Simulation summary

BaPd2Ga [R-3m] by HSE06 -> DOS near EF (about ±0.2 eV) 0.338 states/eV per atom, mean Fermi speed 6.169 10⁵ m/s
CoNiSn [F-43m] by LDA (remark: not the ground state) -> DOS near EF (about ±0.2 eV) 1.912 states/eV per atom, mean Fermi speed 1.711 10⁵ m/s, spin polarization near the Fermi level -68.03 %, maximum spin magnetic moment on a single atom 1.146 Bohr magnetons
InGaS2Se [Cmc21] by MACE-MPA-0+D3(BJ) (machine-learned potential) -> Voigt–Reuss–Hill shear modulus 21.36 GPa, isotropic Young's modulus in the Voigt–Reuss–Hill (VRH) scheme 54.54 GPa, Poisson's ratio from the Hill-averaged bulk and shear moduli 0.277
PdCo3Ni4Ge4 [P3m1] by r2SCAN (remark: doubtful: the cells may be in different spin or electronic states, so their differences needn't come from the stated change) -> volume per atom 12.1 Å^3/atom
CaIrPb2 [Cmcm], -1% biaxial strain in the (001) plane by r2SCAN -> DOS near EF (about ±0.2 eV) 0.484 states/eV per atom, E_strain 1.195 meV per atom, average in-plane stress (σxx + σyy)/2 (tensile > 0) -0.750 GPa
W2O5 [C2/c], -3% biaxial strain in the (001) plane by AM05 -> volume per atom 11.4 Å^3/atom
Ta3AgAu [Cm] by PET-OMAD-S (machine-learned potential) -> heat of formation -0.03 eV/atom
B-Ta2O5 [C2/c], -2% biaxial strain in the (100) plane by HSE06 -> calculated energy band gap 4.60 eV; vs experimental value: unstrained Ta2O5 (phase not stated): band gap 4.2 eV (300 K)
Co2B [I4/mcm], +0.5% uniaxial strain along [110] by r2SCAN -> magnetic moment per atom 0.90 Bohr magnetons per atom; vs experimental value: unstrained Co2B (I4/mcm): saturation moment per atom 0.5222 μB (single crystal, easy-axis spontaneous magnetization from Arrott-Belov plots)
Ag12Sn3Au [Fmm2] by r2SCAN (remark: doubtful: the average over energy may be far from the value at the Fermi level itself, and can even change the other way) -> DOS near EF (about ±0.4 eV) 0.280 states/eV per atom
Co9InSn2 [P-3m1] by PBEsol -> magnetic moment per atom 1.02 Bohr magnetons per atom
TaNi5 [P4/mmm] by SevenNet-l3i5 (machine-learned potential) -> heat of formation -0.07 eV/atom
Ir3NiCu2 [P4mm] by SevenNet-l3i5 (machine-learned potential) -> volume per atom 13.3 Å^3/atom
C4H12Cl2CoN20 [P4nc], at 16 GPa by r2SCAN (remark: doubtful) -> hole effective mass (harmonic mean over directions) 1.006 m_0
KLuO2 [P63/mmc], at 10 GPa by PBEsol+D3(BJ) -> calculated energy band gap 3.56 eV
C6H2F4O2 [P21/c], +3% biaxial strain in the (010) plane by PBEsol+D3(BJ) (remark: doubtful) -> hole effective mass (harmonic mean over directions) 7.805 m_0